Al3Fe2Pt (space group P4/mmm, No. 123) (under uniaxial strain of +1% in the [100] direction) was studied in r2SCAN, where its lattice constant c equals 8.705 angstrom, its mass per unit volume equals 8.696 g/cm^3, its nearest-neighbor distance averaged over all atoms equals 2.478 angstrom, its shortest center-to-vertex distance in the Al coordination polyhedron equals 2.432 angstrom and its largest Al–ligand distance in the first coordination shell equals 2.942 angstrom.
MnPd (space group P4/mmm, No. 123) (under biaxial strain of +1% in the (001) plane) was studied in PBEsol (remark: not the ground state; doubtful), where its lattice constant c equals 3.347 angstrom. As measured, unstrained MnPd (P4/mmm) has a = 2.877, c = 3.585 Å (diffraction).
Ba3Nb2SnO9 (space group P-3m1) (-2% biaxial strain in the (10-10) plane) was studied in r2SCAN, where its lattice constant c equals 6.980 angstrom, its mass per unit volume equals 6.991 g/cm^3, its nearest-neighbor distance averaged over all atoms equals 2.196 angstrom, its shortest center-to-vertex distance in the Sn coordination polyhedron equals 2.045 angstrom, its largest Sn–ligand distance in the first coordination shell equals 2.075 angstrom and its strain perpendicular to the (10-10) plane equals 1.651 %.
Within PBEsol, C2Fe2Sm (space group I4/mmm, No. 139) (under biaxial strain of -1.5% in the (100) plane) is found to have a lattice constant c of 9.725 angstrom, a mass per unit volume of 8.430 g/cm^3, a nearest-neighbor distance averaged over all atoms of 2.086 angstrom, a shortest center-to-vertex distance in the Fe coordination polyhedron of 1.887 angstrom, a largest Fe–ligand distance in the first coordination shell of 1.912 angstrom and a strain perpendicular to the (100) plane of 0.770 %.
Within r2SCAN, CeLaCd3Pb3 (space group P-4m2) (+1.2% biaxial strain in the (100) plane) is found to have a lattice constant c of 9.684 angstrom, a mass per unit volume of 9.349 g/cm^3, a nearest-neighbor distance averaged over all atoms of 3.347 angstrom, a shortest center-to-vertex distance in the Pb coordination polyhedron of 3.334 angstrom, a largest Pb–ligand distance in the first coordination shell of 3.474 angstrom and a strain perpendicular to the (100) plane of -1.192 %.
Pb3Cd2S5 (space group I4/mmm) (+0.75% biaxial strain in the (100) plane) was studied in HSE06, where its lattice constant c equals 28.54 angstrom, its mass per unit volume equals 6.825 g/cm^3, its nearest-neighbor distance averaged over all atoms equals 2.721 angstrom, its shortest center-to-vertex distance in the Cd coordination polyhedron equals 2.584 angstrom, its largest Cd–ligand distance in the first coordination shell equals 2.931 angstrom and its strain perpendicular to the (100) plane equals -0.614 %.
Within r2SCAN, Cu3Hg5 (space group P4/mmm, No. 123) (remark: doubtful) is found to have a lattice constant c of 15.55 angstrom.
Hf2OZr2 (space group P4/mmm, No. 123) was studied in r2SCAN (remark: doubtful: two programs disagree under PBEsol), where its lattice constant c equals 4.423 angstrom.
As3B2Ga2Sb (space group P3m1, No. 156) (under biaxial strain of +2% in the (10-10) plane) was studied in r2SCAN, where its lattice constant c equals 12.97 angstrom, its mass per unit volume equals 5.306 g/cm^3, its nearest-neighbor distance averaged over all atoms equals 2.261 angstrom, its shortest center-to-vertex distance in the Sb coordination polyhedron equals 2.529 angstrom, its largest Sb–ligand distance in the first coordination shell equals 2.670 angstrom and its strain perpendicular to the (10-10) plane equals -1.173 %.
FeCo5Ga4 (space group P4/mmm) (-0.8% biaxial strain in the (100) plane) was studied in PBEsol, where its lattice constant c equals 14.03 angstrom, its mass per unit volume equals 9.226 g/cm^3, its nearest-neighbor distance averaged over all atoms equals 2.444 angstrom, its shortest center-to-vertex distance in the Fe coordination polyhedron equals 2.415 angstrom, its largest Fe–ligand distance in the first coordination shell equals 2.415 angstrom and its strain perpendicular to the (100) plane equals 1.131 %.
La3Mg3NiPd2 (space group P-62m, No. 189) (under biaxial strain of +1% in the (10-10) plane) was studied in r2SCAN, where its lattice constant c equals 4.174 angstrom, its mass per unit volume equals 5.927 g/cm^3, its nearest-neighbor distance averaged over all atoms equals 2.920 angstrom, its shortest center-to-vertex distance in the La coordination polyhedron equals 3.102 angstrom, its largest La–ligand distance in the first coordination shell equals 3.469 angstrom and its strain perpendicular to the (10-10) plane equals -1.240 %.
ditantalum silicide (space group I4/mcm, No. 140) (under uniaxial strain of +1.6% in the [100] direction) was studied in r2SCAN, where its lattice constant c equals 5.026 angstrom, its mass per unit volume equals 13.40 g/cm^3, its nearest-neighbor distance averaged over all atoms equals 2.595 angstrom, its shortest center-to-vertex distance in the Ta coordination polyhedron equals 2.636 angstrom, its largest Ta–ligand distance in the first coordination shell equals 3.316 angstrom and its average transverse strain equals -0.495 %. In experiments on unstrained Ta2Si (CuAl2 type, I4/mcm), a = 6.157, c = 5.04 Å. In experiments on unstrained Ta2Si (I4/mcm), the density is 13.54 g/cm³ (X-ray).
Within r2SCAN, Ba3V2O8 (space group R-3m) (-0.5% uniaxial strain along [1-100]) is found to have a lattice constant c of 21.36 angstrom, a mass per unit volume of 5.166 g/cm^3, a nearest-neighbor distance averaged over all atoms of 1.932 angstrom, a shortest center-to-vertex distance in the V coordination polyhedron of 1.704 angstrom, a largest V–ligand distance in the first coordination shell of 1.720 angstrom and an average transverse strain of 0.150 %. Experimentally, unstrained Ba3V2O8 (R-3m) has a density of 5.14 g/cm³. Experimentally, unstrained Ba3V2O8 (Sr3(PO4)2 type, R-3m) has a = 5.762, c = 21.29 Å (single crystal, X-ray diffraction).
Bi2Ca4O (space group I4/mmm, No. 139) (under biaxial strain of +4.5% in the (100) plane) was studied in HSE06, where its lattice constant c equals 17.30 angstrom, its mass per unit volume equals 4.952 g/cm^3, its nearest-neighbor distance averaged over all atoms equals 2.784 angstrom, its shortest center-to-vertex distance in the Ca coordination polyhedron equals 2.323 angstrom, its largest Ca–ligand distance in the first coordination shell equals 2.835 angstrom and its strain perpendicular to the (100) plane equals -2.063 %. As measured, unstrained Bi2Ca4O (I4/mmm) has c = 16.505 Å.
Within r2SCAN, mercury chromite (space group I4_1/amd, No. 141) (under biaxial strain of -3% in the (100) plane) is found to have a lattice constant c of 8.364 angstrom, a mass per unit volume of 7.705 g/cm^3, a nearest-neighbor distance averaged over all atoms of 2.007 angstrom, a shortest center-to-vertex distance in the Hg coordination polyhedron of 2.161 angstrom, a largest Hg–ligand distance in the first coordination shell of 2.181 angstrom and a strain perpendicular to the (100) plane of 3.235 %. In the lab, unstrained HgCr2O4 (cubic F, Fd-3m) shows a density of 7.54 g/cm³.
LiMnAs (space group P4/nmm) (-0.5% biaxial strain in the (100) plane) was studied in PBEsol, where its lattice constant c equals 6.008 angstrom, its mass per unit volume equals 4.576 g/cm^3, its nearest-neighbor distance averaged over all atoms equals 2.505 angstrom, its shortest center-to-vertex distance in the Mn coordination polyhedron equals 2.462 angstrom, its largest Mn–ligand distance in the first coordination shell equals 2.467 angstrom and its strain perpendicular to the (100) plane equals 0.274 %. When unstrained LiMnAs (LiMnP type, P4/nmm) is measured, the density is 4.02 g/cm³ (measured density). When unstrained LiMnAs (tetragonal, P4/nmm) is measured, a = 4.255, c = 6.164 Å (293 K, powder XRD).